Calculated properties

ordered Ga₀.₅Al₀.₅As₀.₅Sb₀.₅ (Pmm2, orthorhombic)
functional: LDA
theoretical smallest direct gap: 0.327 eV

Ba₂RuTaO₆ (P4/mmm, tetragonal)
functional: HSE06
highest spin moment of any atom: 0.795 Bohr magnetons

Bi₂As₄SeTe₈ (Cm, monoclinic)
functional: PBE+D3(BJ)
E_f: -0.09 eV atom⁻¹

Li2VNbO6 (R-3), on the lattice of Li2TaNbO6
functional: PBE0
remark: doubtful: a control may not isolate what it is meant to, or may not be quite as described
theoretical Eg: 3.07 eV

bcc Ta
functional: SevenNet-l3i5 (machine-learned potential)
VRH shear modulus G: 21.32 GPa
E_VRH: 61.72 GPa
second-order elastic constant C11: 235.1 GPa
second-order elastic constant C12: 177.7 GPa
second-order elastic constant C44: 17.44 GPa
polycrystalline Poisson's ratio ν (Hill average): 0.448
lab value: shear modulus 69.2 GPa (bcc), Young's modulus 186 GPa (bulk), C11 260.23 GPa (cubic, single crystal, 298 K), C12 158 GPa (bcc, single crystal), C44 81.82 GPa (single crystal, 300 K), Poisson's ratio 0.342 (bcc)

hexagonal La₂O₃
functional: PET-OMat-S (machine-learned potential)
volume per atom: 16.6 Å^3/atom
lab value: La2O3 (Ia-3): volume 18.62 Å³/atom (diffraction)

rock-salt VC (Fm-3m), -1.6% biaxial strain in the (001) plane
functional: PBE
theoretical Eg: 0.00 eV
lab value: unstrained VC (NaCl type, Fm-3m): band gap 0 eV (a metal, no gap)

AlBNP (Amm2, orthorhombic)
functional: r2SCAN+rVV10
remark: doubtful
electronic density of states near the Fermi level (within about 0.4 eV): 0.106 states/eV per atom

NbMoN₂ (Imm2, orthorhombic), (001) plane strained biaxially by -1.5%
functional: MACE-MPA-0 (machine-learned potential)
strain energy per atom: 10.32 meV atom⁻¹
average in-plane stress (tensile positive): -10.61 GPa

fluorite CdF2 (Fm-3m), at 8 GPa
functional: PET-OMAD-S (machine-learned potential)
volume per atom: 12.2 Å^3/atom
lab value: CdF2 (Fm-3m) at ambient pressure: volume 13.03 Å³/atom (diffraction)

La2AlLuO6 (Pm)
functional: vdW-DF-C09
harmonic average of the effective mass of holes over crystal directions: 2.946 m0

ordered Ru₃Ge₀.₅Si₀.₅ (R3̄m, rhombohedral)
functional: PET-OMat-S (machine-learned potential)
second-order elastic constant C11: 370.4 GPa
second-order elastic constant C12: 245.4 GPa
second-order elastic constant C13: 140.4 GPa
second-order elastic constant C33: 319.4 GPa
second-order elastic constant C44: -809.3 GPa

ordered Ge₀.₄Si₀.₆ (Cm, monoclinic), 1 GPa
functional: PBE
volume per atom: 21.5 Å^3/atom

NbMo3C2N2 (P3m1), +3.6% biaxial strain in the (0001) plane
functional: r2SCAN
a-axis lattice constant: 3.009 angstrom
length of lattice vector c: 11.23 angstrom
density ρ: 8.160 g/cc
⟨dNN⟩: 2.205 angstrom
shortest Mo nearest-neighbour distance: 2.175 angstrom
longest Mo bond length in the first coordination shell: 2.280 angstrom

Li2SnWO6 (R3)
functional: PBE
CBM effective mass: 0.74 m0

ordered Mg₀.₅Zn₀.₅SnO₂ (P4/nmm, tetragonal), 4 GPa
functional: HSEsol
theoretical Eg: 1.60 eV